* Cd<sub>3</sub>Hg<sub>2</sub>S<sub>5</sub> (R3m): GGA-PBEsol (remark: without LO-TO splitting) ω<sub>max</sub>(Γ) 292 cm⁻¹
* ScAlN2 (P4/mmm), +1.6% biaxial strain in the (001) plane: N12 (remark: without LO-TO splitting) ω<sub>max</sub>(Γ) 640 cm⁻¹
* Li2PbGeS4 (I-42m), -2.4% uniaxial strain along [001]: r²SCAN (remark: without LO-TO splitting) ω<sub>max</sub>(Γ) 392 cm⁻¹
* ZrMoS<sub>4</sub> (Cm): GFN1-xTB (tight binding) (remark: doubtful: it relaxed to a cell whose proportions differ from the given one's by over 8%; without LO-TO splitting) ω<sub>max</sub>(Γ) 343 cm⁻¹
* NaCl-type CdSe, (001) biaxial strain, ε = +1%: PET-OMat-S (machine-learned potential) (remark: without LO-TO splitting) ω<sub>max</sub>(Γ) 93 cm⁻¹; vs observed: unstrained CdSe (wurtzite, P63mc): zone-centre TO phonon = 166 cm⁻¹ (single crystal, A1)
* AgGaSe<sub>2</sub> (P-4m2): SevenNet-l3i5 (machine-learned potential) (remark: without LO-TO splitting) ω<sub>max</sub>(Γ) 239 cm⁻¹; vs observed: AgGaSe2 (I-42d): highest zone-centre phonon = 252.1 cm⁻¹ (polarised infrared spectroscopy)
* Au<sub>5</sub>Ag (Cmmm), -0.5% axial strain in the [010] direction: EAM (force field) (remark: without LO-TO splitting) ω<sub>max</sub>(Γ) 143 cm⁻¹
* PdO<sub>2</sub> (R-3m), same cell size and shape as NiO<sub>2</sub>: optPBE-vdW (remark: without LO-TO splitting) ω<sub>max</sub>(Γ) 616 cm⁻¹
* Sc3Ti3Ru2Al4 (I4/mmm), +6.75% shear strain between [100] and [001]: GGA-PBEsol (remark: without LO-TO splitting) ω<sub>max</sub>(Γ) 369 cm⁻¹
* ZrN (P-62m): r²SCAN (remark: without LO-TO splitting) ω<sub>max</sub>(Γ) 685 cm⁻¹
* La2AuCu (Pm): PET-OMat-S (machine-learned potential) (remark: without LO-TO splitting) ω<sub>max</sub>(Γ) 117 cm⁻¹
* LaScIn<sub>2</sub>O<sub>6</sub> (R-3), -0.8% axial strain in the [11-20] direction: GGA-PBEsol (remark: without LO-TO splitting) ω<sub>max</sub>(Γ) 584 cm⁻¹
* α-WC, (11-20) biaxial strain, ε = -1.5%: HSE (remark: without LO-TO splitting) ω<sub>max</sub>(Γ) 676 cm⁻¹
* InAlP<sub>2</sub> (I-42d), +3% biaxial strain in (001), no Poisson relaxation: PET-OMat-S (machine-learned potential) (remark: without LO-TO splitting) ω<sub>max</sub>(Γ) 390 cm⁻¹
* BeO<sub>2</sub> (Pa-3): r²SCAN (remark: without LO-TO splitting) ω<sub>max</sub>(Γ) 964 cm⁻¹
* HfPtAg (I4mm): HISS (remark: without LO-TO splitting) ω<sub>max</sub>(Γ) 189 cm⁻¹
* ZrNiCuAl (F-43m): SOGGA11 (remark: without LO-TO splitting) ω<sub>max</sub>(Γ) 244 cm⁻¹
* CdHg<sub>4</sub>SeTe<sub>4</sub> (R3m), (11-20) biaxial strain, ε = +3%: r²SCAN (remark: without LO-TO splitting) ω<sub>max</sub>(Γ) 166 cm⁻¹
* Na4AuBr3 (Cmmm): PET-OMAD-S (machine-learned potential) (remark: without LO-TO splitting) ω<sub>max</sub>(Γ) 201 cm⁻¹
* Hf<sub>3</sub>VC<sub>4</sub> (I4/mmm): GGA-PBEsol (remark: without LO-TO splitting) ω<sub>max</sub>(Γ) 692 cm⁻¹
* La2AlSi2 (Immm): GGA-PBEsol (remark: without LO-TO splitting) ω<sub>max</sub>(Γ) 320 cm⁻¹
* GaAl<sub>2</sub>B<sub>2</sub>Sb<sub>5</sub> (R3m): GGA-PBEsol (remark: without LO-TO splitting) ω<sub>max</sub>(Γ) 564 cm⁻¹
* HgZnSe<sub>2</sub> (R3m): r²SCAN (remark: without LO-TO splitting) ω<sub>max</sub>(Γ) 223 cm⁻¹
* CuAgHgSnSe<sub>2</sub>Te<sub>2</sub> (C2), (010) biaxial strain, ε = -0.8%: GGA-PBEsol (remark: without LO-TO splitting) ω<sub>max</sub>(Γ) 203 cm⁻¹
* HgPtCl<sub>6</sub> (C2/m), +3% uniaxial deformation along [001], cell otherwise fixed: rVV10 (remark: without LO-TO splitting) ω<sub>max</sub>(Γ) 304 cm⁻¹
* Sc<sub>2</sub>SiGe (Amm2), under +3.38% shear between [010] and [001]: HSE (remark: without LO-TO splitting) ω<sub>max</sub>(Γ) 339 cm⁻¹
* NaBeAs (P-6m2): r²SCAN (remark: without LO-TO splitting) ω<sub>max</sub>(Γ) 587 cm⁻¹
* L12 TiPd<sub>3</sub>, +1.5% biaxial strain in (111), no Poisson relaxation: r²SCAN (remark: without LO-TO splitting) ω<sub>max</sub>(Γ) 203 cm⁻¹
* CdBe<sub>4</sub>SSe<sub>4</sub> (I-4m2): HSE (remark: without LO-TO splitting) ω<sub>max</sub>(Γ) 597 cm⁻¹
* ScHfN (P-6m2): HSE (remark: without LO-TO splitting) ω<sub>max</sub>(Γ) 574 cm⁻¹
* Cs4Na4PoTe3 (I4mm): r²SCAN (remark: without LO-TO splitting) ω<sub>max</sub>(Γ) 177 cm⁻¹
* Hf<sub>2</sub>C (P-31m), same cell size and shape as Ta<sub>2</sub>C: GGA-PBEsol (remark: without LO-TO splitting) ω<sub>max</sub>(Γ) 702 cm⁻¹